DFT results

## Mg7ZnO8 (Cmmm), nitrogen-on-oxygen substitution (site 3 of 4), 1 out of 16
DFT (LDA) results
total spin magnetic moment of the cell: 0.999 μ_B
highest spin magnetic moment among all atomic sites: 0.409 μ_B

## GeSi5N8 (Pm), sulfur-on-nitrogen substitution (site 1 of 8), 1 out of 16
HSE06@PBE results
calculated largest gap near EF: 1.784 eV
calculated electronic gap between occupied and empty levels: 1.187 eV
total spin magnetic moment of the cell: 1 μ_B
highest spin magnetic moment among all atomic sites: 0.193 μ_B

## Al3GaO6 (R3)
DFT-HSE06 results
calculated largest gap near EF: 6.727 eV
calculated electronic gap between occupied and empty levels: 6.727 eV
measured: Al3GaO6 (alloy, R-3c): band gap = 7.88 eV (film, XPS energy-loss onset)

## ReSTe (P63mc)
PBE+D3(BJ) results
volume: 19.8 Å³/atom
measured: ReSTe (F-43m): volume = 21.19 Å³/atom (diffraction)